According to HSE06, Ca3Te2Se [P-3m1] has a computed Eg^dir of 3.35 eV, a computed band gap including spin-orbit coupling of 1.98 eV and a computed minimum vertical band gap in the presence of SOC of 3.11 eV.
At the HSE06 level, Cu1 Er3 S7 Sn1 [P63, no. 173] (remark: 4f levels left out) shows a computed Eg^dir of 2.48 eV, a computed band gap including spin-orbit coupling of 2.47 eV and a computed minimum vertical band gap in the presence of SOC of 2.47 eV.
According to HSE06, Br7 Cs1 Ti2 [P21/m, no. 11] has a computed Eg^dir of 2.72 eV.
At the HSE06 level, Ba7TiN6 [Pbcn] shows a computed Eg^dir of 2.07 eV and a computed band gap including spin-orbit coupling of 2.07 eV.
According to HSE06, Y6PdBr10 [P-1] has a computed Eg^dir of 0.84 eV and a computed band gap including spin-orbit coupling of 0.71 eV.
At the HSE06 level, Ge1 Sn2 Te3 [Immm, no. 71] shows a computed Eg^dir of 0.23 eV, a computed band gap including spin-orbit coupling of 0.07 eV and a computed minimum vertical band gap in the presence of SOC of 0.07 eV.
At the HSE06 level, Cl6 In2 K1 Tl3 [C2/m, no. 12] shows a computed Eg^dir of 2.86 eV, a computed band gap including spin-orbit coupling of 2.73 eV and a computed minimum vertical band gap in the presence of SOC of 2.73 eV.
At the HSE06 level, delafossite AgFeO2 [R-3m, no. 166] shows a computed Eg^dir of 2.74 eV. As measured, it has an optical gap of 1.82 eV (3-layer polytype, powder, diffuse reflectance).
At the HSE06 level, C4H10Cl2FeN2 [C2/c, no. 15] shows a computed Eg^dir of 3.75 eV.
At the HSE06 level, Co1 Nd2 O6 Pt1 [P21/c, no. 14] (remark: 4f levels left out) shows a computed Eg^dir of 3.47 eV and a computed band gap including spin-orbit coupling of 3.26 eV.
According to HSE06, La1 Na1 Pb2 S4 [I4/mmm, no. 139] has a computed Eg^dir of 1.37 eV, a computed band gap including spin-orbit coupling of 0.64 eV and a computed minimum vertical band gap in the presence of SOC of 0.64 eV.
At the HSE06 level, Cl8 H2 K1 Pt1 [P-1, no. 2] shows a computed Eg^dir of 1.62 eV and a computed band gap including spin-orbit coupling of 1.54 eV.